Computed values

r²SCAN+D3(BJ) predicts that SbTeSe₄ (space group C2/c) has a formation enthalpy of -0.1 eV/atom.
SCAN predicts that CsCoCl₃ (cesium trichlorocobaltate(II)) (space group P6₃/mmc) has a max. atomic spin moment ms of 2.635 μ_B. In experiments on it, the ordered moment is 3.11 μB (single crystal, for Co, neutron diffraction).
DFT (r2SCAN) gives Ta₂N (tantalum heminitride) (space group P3̄1m) ((0001)-plane biaxial strain: +1.5%, cell clamped out of plane) a DOS within ~0.2 eV of EF of 0.335 states/eV per atom, an energy relative to the unstrained structure of 12.17 meV atom⁻¹ and an avg. in-plane stress (+ = tension) of 9.577 GPa.
hybrid DFT (HSE06) gives Cs2Tl3I2Br3 (space group C2/m) a CBM effective mass of 0.82 mₑ.
DFT (r2SCAN) predicts that Ba₄AsS₃ (space group Pm3̄m) ((111) plane strained biaxially by +1.2%) has an atomic volume of 35 Å3/atom.
DFT (r2SCAN) gives LaTiAgN (space group Cmcm) (on the lattice of LaZrAgN) a DOS within ~0.2 eV of EF of 0.743 states/eV per atom.
DFT (r2SCAN) gives weberite-type Ag₂Te₂O₇ ((001) plane strained biaxially by -0.75%) a longest Ag–X distance (X = first-shell neighbor) of 2.831 Å and an out-of-plane strain ε⊥ for the (001) orientation of 0.968 %.
DFT (PBEsol) gives Sn₇S₂SeTe₄ (space group R3m) a formation enthalpy of -0.3 eV/atom.
PBEsol+D3(BJ) predicts that PbCsSb (space group P6₃mc) has a formation enthalpy of -0.3 eV/atom.
rev-vdW-DF2 predicts that PtSrGe₃ (space group I4mm) has a DOS within ~0.2 eV of EF of 0.340 states/eV per atom.
HSE06+D3 gives Ga4Te2SeS (space group Pm) (+1% uniaxial strain along [010]) an atomic volume of 27 Å3/atom.
RPA@r²SCAN predicts that AlB2NSb2 (space group P3m1) has a formation enthalpy of -0.1 eV/atom.
DD-r²SCANH predicts that Mg₂CaSrAg₂Si₂N₆ (space group C2) has a calculated bandgap energy of 2.8 eV.
SevenNet-l3i5 (machine-learned potential) gives CuTiF6 (space group P-31c) (remark: without LO-TO splitting) a highest optical phonon frequency at Γ of 594 cm-1.
DFT (r2SCAN) predicts that AlCo₄Mn₃ (space group Cmmm) ((001) plane strained biaxially by +2.25%) has a calculated bandgap energy of 0.0 eV.
DFT (PBEsol) gives USb (uranium monoantimonide) (space group P6₃/mmc) (initial structure: wurtzite) a frequency of the lowest Γ-point optical mode (negative values denote imaginary frequencies) of 28.16 cm-1.